Computed values

B2NP (#156) by GGA-PBE -> formation energy -0.29 eV/atom
Hf2ZrTiSi4 (Pm), -0.75% biaxial strain in the (100) plane by PET-OMAD-S (machine-learned potential) -> ΔE vs. the undeformed cell 1.741 meV atom⁻¹, average of the two in-plane principal stresses (tension taken as positive) -2.313 GPa
zinc-blende ZnS (#216) by Stillinger-Weber (force field) -> average volume per atom 19.7 Å³ per atom [measured: volume 19.09 Å³/atom (diffraction)]
Hf2TiN3 (#139) by WC -> near-Fermi-level density of states (DOS, window half-width ≈ 0.2 eV) 0.338 states/eV per atom
Ba2Bi2O5 (#14), +2.4% (001) biaxial strain, out-of-plane dimension fixed by r²SCAN -> effective mass of electrons 0.58 m₀
Al5BN6 (#156) by LAK -> average volume per atom 9.8 Å³ per atom
Ag5CuSn2 (#25), uniaxial strain ε = +3% along [100] by GGA-PBEsol -> near-Fermi-level density of states (DOS, window half-width ≈ 0.2 eV) 0.285 states/eV per atom
AlNbO4 (#4) by GGA-PBE (remark: doubtful: it includes the strain energy of another functional's geometry) -> formation energy -2.74 eV/atom
Sr2MgWO6 (#87), uniaxial strain ε = +0.8% along [001] by HSE06@PBE -> calculated minimum direct energy gap 4.878 eV [measured: unstrained Sr2MgWO6 (I4/m): optical gap 3.6 eV (at room temperature, from the onset of optical absorption)]
SiC3 (#44), uniaxial strain ε = +2% along [100] by GLLB-SC -> effective mass of electrons 0.47 m₀
HfSn3O8 (#111), under 6 GPa by r²SCAN -> average volume per atom 11.0 Å³ per atom
KScTi2O6 (Amm2) by r²SCAN -> average volume per atom 11.8 Å³ per atom
Cr2WMoN4 (#8) by GGA-PBE -> near-Fermi-level density of states (DOS, window half-width ≈ 0.2 eV) 0.634 states/eV per atom
MgAg6Cl8 (Fm-3m) by PET-OMAD-S (machine-learned potential) -> average volume per atom 21.3 Å³ per atom
Sn2Ge3SSe4 (Cm), +1% biaxial strain in the (001) plane by r²SCAN -> calculated bandgap energy 0.27 eV
YbMn2SbBi (#156), uniaxial strain ε = +0.8% along [0001] by GGA-PBEsol -> avg. transverse strain ε_T -0.279 %
VSe2, 2D form, +1% in-plane biaxial strain by r²SCAN (remark: not the ground state; doubtful) -> net spin moment 0.36 μ_B/atom
LuScSi2O7 (#5) by B3LYP -> calculated minimum direct energy gap 7.073 eV
Mg2Zn2S3Se (#156) by r²SCAN -> stiffness matrix element C13 40.60 GPa, stiffness matrix element C33 114.9 GPa, stiffness matrix element C44 21.41 GPa, ν_H 0.326, polycrystalline longitudinal elastic wave velocity v_l 5.432 km/s, shear sound speed (polycrystalline) 2.762 km/s
AlCu (#123) by PET-OMAD-S (machine-learned potential) -> isotropic shear modulus μ (Hill approximation) 45.46 GPa, VRH Young's modulus 120.7 GPa, stiffness matrix element C11 168.0 GPa, stiffness matrix element C12 105.8 GPa, stiffness matrix element C13 92.31 GPa, stiffness matrix element C33 142.5 GPa [measured: AlCu (body-centred orthorhombic): Young's modulus 138 GPa]
tetragonal SnP, -3% (001) biaxial strain, out-of-plane dimension fixed by GGA-PBEsol -> calculated bandgap energy 0.00 eV
MgZnO2 (P3m1), +1.6% biaxial strain in the (0001) plane, other dimensions held by HSE06@PBE -> calculated bandgap energy 3.22 eV [measured: Mg0.5Zn0.5O (alloy): band gap 4.5 eV (film)]
HfSnS4 (#65), under 1.5 GPa by GGA-PBEsol -> average volume per atom 22.3 Å³ per atom
rock-salt LaS (#225), under 4.5 GPa by AM05 -> near-Fermi-level density of states (DOS, window half-width ≈ 0.2 eV) 0.522 states/eV per atom, mean Fermi speed 7.467 10⁵ m/s
Al2PSb (R3m) by GGA-PBEsol (remark: without LO-TO splitting) -> maximum zone-center phonon frequency (no LO-TO splitting) 414 1/cm
Ga5AlN4As2 (#156) by GGA-PBEsol -> isotropic shear modulus μ (Hill approximation) 55.54 GPa, VRH Young's modulus 143.6 GPa, stiffness matrix element C11 189.4 GPa, stiffness matrix element C12 61.88 GPa, stiffness matrix element C13 76.82 GPa, stiffness matrix element C33 236.2 GPa
TiSiC2 (#160) by PET-OMat-S (machine-learned potential) -> isotropic shear modulus μ (Hill approximation) 66.56 GPa, VRH Young's modulus 176.8 GPa, stiffness matrix element C11 315.5 GPa, stiffness matrix element C12 99.17 GPa, stiffness matrix element C13 92.90 GPa, stiffness matrix element C33 347.7 GPa
HfTiO4 (#113), -1.6% (110) biaxial strain by GGA-PBE -> cell parameter a 4.739 Å, length of lattice vector c 6.115 Å, density ρ 7.024 g/cc, average distance from each atom to its closest neighbor 1.968 Å, d_min(Ti–first shell) 1.932 Å, longest center-to-vertex distance in the Ti coordination polyhedron 2.038 Å [measured: unstrained HfTiO4 (Pbcn): density 7.21 g/cm³]
CoGe (R-3m), +1% biaxial strain in the (11-20) plane, other dimensions held by GGA-PBEsol -> calculated bandgap energy 0.00 eV [measured: unstrained CoGe (P213): band gap 0 eV (metallic, no gap)]
Mg4Tm2ErNi4 (#71) by GGA-PBE -> cell parameter a 4.460 Å, lattice parameter b 6.555 Å, length of lattice vector c 14.28 Å
rock-salt AgF (#225), +1% (110) biaxial strain, out-of-plane dimension fixed by GGA-PBEsol -> average distance from each atom to its closest neighbor 2.452 Å, d_min(F–first shell) 2.452 Å, longest center-to-vertex distance in the F coordination polyhedron 2.464 Å
hexagonal ZnTe (#186) by GW (G0W0@PBE) -> calculated minimum direct energy gap 1.980 eV [measured: ZnTe (P63mc): band gap 2.3 eV (nanostructure, micro-photoluminescence of single nanowires at room temperature)]